Computed values

Compound  Symmetry  Theory  Result  observed
RbAgHgTe2  P3m1  HSEsol  volume per atom 33.3 A^3/atom  -
four-layer hexagonal barium ruthenate  -  r²SCAN  max. atomic moment 0.94 μ_B; Js 0.00 T; absolute spin polarisation at the Fermi level 0.0 %; energy by which FM order is favored over the best competing order -9 meV per magnetic atom  BaRuO3 (3C cubic perovskite, Pm-3m): saturation moment per atom = 0.16 μB